Calculated properties

| Crystal | Space group | Method | Remark | Result | measured |
|---|---|---|---|---|---|
| Y5Ge4 | Pnma, No. 62 | revTPSS | - | calculated band gap 0.00 eV | - |
| (10-12) CaTi2N3 surface | P-3m1, No. 164 | r2SCAN meta-GGA | on (10−12), C next to Ca, H to Ca and N | dissociative adsorption barrier of gas-phase CH4 (r2SCAN) 0.646 eV; energy barrier for CH4 dissociation from the molecularly adsorbed state (r²SCAN) 0.80 eV; E_TS for CH4 dissociation in r2SCAN 0.65 eV | - |
| chalcopyrite Ga2AsP | - | HSE06+D3 | - | calculated min. direct gap 2.07 eV; calculated band gap including spin-orbit coupling 1.98 eV; ρ 4.89 g cm⁻³; energy relative to the most stable decomposition products 5 meV atom⁻¹ | GaP0.5As0.5 (alloy, F-43m): smallest direct gap 2.04 eV (polycrystal, 1e+17 carriers per cm³, 300 K, electroreflectance), band gap 2.05 eV |
| Hf3FeCo8 | R3m, No. 160 | r2SCAN meta-GGA | - | formation energy per atom -0.22 eV per atom | - |
| Ga2TeSe2 | Cc | r2SCAN+rVV10 | - | mean atomic volume 26.6 Å³ per atom | Ga2TeSe2 (I41md): volume 28.26 Å³/atom (diffraction) |
| Cd3ZnTe4 | I-42m, No. 121 | G₀W₀@r2SCAN | - | bandgap calculated with G0W0 2.02 eV | - |
| TaBe2 | Fd-3m, No. 227 | r2SCAN meta-GGA | - | ρ 9.60 g cm⁻³; energy relative to the most stable decomposition products 30 meV atom⁻¹; cohesive energy 5.38 eV per atom; density of states at the Fermi energy 0.41 per eV per atom | density 9.577 g/cm³ (X-ray density) |
| (1 1 2) La2Pt4AlSi3 surface | P-4m2, No. 115 | r2SCAN meta-GGA | - | surface energy σ 1.26 J/m² | - |